Calculated properties

When Na2AlBO4 [I-4] is calculated with r2SCAN, the volume per atom is 10 A^3/atom.

We ran PBE on rhombohedral FeNaO3 [R-3] and found that its maximum atomic magnetic moment μ_max is 2.05 μ_B, its Js is 0.00 T and its magnetic energy difference ΔE = E_other − EFM (lowest-energy other order) is -150 meV per magnetic atom.

We ran r2SCAN on La8Ni4Br7 [C2/m] and found that its volume per atom is 28 A^3/atom. As measured, La8Ni4Br7 (C2/m) has a volume of 27.15 Å³/atom (293 K, diffraction).

When tetragonal BiCaCs [P4/nmm] is calculated with HSEsol, the volume per atom is 44 A^3/atom.

When orthorhombic Cs2Te [Cmcm] is calculated with r2SCAN, the volumetric mass density is 3.89 g/cm3, the decomposition energy (negative if stable) is 93 meV atom⁻¹ and the cohesive energy Ec is 2.36 eV/atom. When Cs2Te (Pnma) is measured, the density is 4.3 g/cm³ (pycnometric).

We ran DD-r2SCANH with spin-orbit coupling on monoclinic ScCu2LuS4 [Pm] and found that its offset of the lowest direct gap above the band gap computed with DD-r²SCANH is 0.29 eV.

We ran r2SCAN on pseudo-hollandite Cr5TlS8 and found that its net spin moment is 0.0 Bohr magnetons per atom.

When hexagonal Cu2Sr [P6/mmm] is calculated with r2SCAN, the net spin moment is 0.0 Bohr magnetons per atom.